| formula | space group | theory | calculated band gap [eV] | lab value |
|---|---|---|---|---|
| Be3RhN3 | P63/mmc | DFT-HSE06 | 2.57 | - |
| NaLiBa$_{2}$F$_{6}$ | I4/m, #87 | DFT-HSE06 | 8.49 | - |
| BaGeTeO$_{6}$ | P312, #149 | G0W0 with spin-orbit coupling | 5.94 | - |
| NaCuHfS$_{3}$ | Cmcm, #63 | HSEsol | 1.51 | NaCuHfS3 (Pnma): band gap 1.5 eV (powder, diffuse reflectance) |
| Sb$_{2}$O$_{5}$ | P-1, #2 | DFT-r2SCAN | 2.11 | Sb2O5 (phase not stated): band gap 3.0 eV (anodic passive film on the metal) |
| LiSnCl3 | R3c | HSEsol | 4.53 | - |
| LaAuGe | P6$_{3}$mc, #186 | DFT-r2SCAN | 0.00 | - |
| Bi2Ge2Se5 | P-3m1 | DFT-HSE06 | 0.79 | - |
| LiNi$_{3}$ | P6$_{3}$/mmc, #194 | DFT-r2SCAN | 0.00 | - |
| TlInS$_{2}$ | I4/mcm, #140 | HSEsol | 1.25 | TlInS2 (layered, C2/c): band gap 2.28 eV (fundamental absorption edge) |
| hexagonal Li3P | P63/mmc | GW (G0W0 from r2SCAN) | 1.79 | - |
| AlGeS | R-3m, #166 | DFT-HSE06 | 0.95 | - |
| Li$_{10}$Cu$_{2}$BN$_{5}$ | R-3m, #166 | DFT-HSE06 | 1.05 | - |
| orthorhombic Ga$_{2}$Se$_{3}$ | - | DFT-HSE06 | 1.60 | Ga2Se3 (β, Cc): band gap 1.98 eV (300 K, indirect, optical absorption) |
| SbAsO$_{3}$ | P2$_{1}$/c, #14 | DFT-PBE | 3.63 | - |
| double perovskite Sr$_{2}$MnTeO$_{6}$ | P2$_{1}$/c, #14 | DFT-HSE06 | 2.82 | - |
| NiReO$_{4}$ | Cmmm, #65 | DFT-PBE | 0.00 | - |
| Ni3TeO6 | C2 | r2SCAN+U | 2.36 | Ni3TeO6 (R3): optical gap 2.6 eV (roughly, the onset of strong interband transitions, at 4.2 and 300 K, from optical transmittance, on a single crystal) |
| CsAu$_{2}$As | P4$_{1}$2$_{1}$2, #92 | DFT-HSE06 | 1.90 | - |
| Ag2SrSnS4 | I222 | DFT-HSE06 | 1.14 | - |
| Cs$_{2}$BaP$_{2}$O$_{7}$ | R-3m, #166 | DFT-HSE06 | 6.21 | - |
| Rb$_{3}$AlP$_{2}$ | Ibam, #72 | DFT-HSE06 | 1.20 | - |
| α-LiAlO$_{2}$ | - | DFT-HSE06 | 8.50 | - |
| Bi3AuSe2 | P-3m1 | r2SCAN+D4 | 0.00 | - |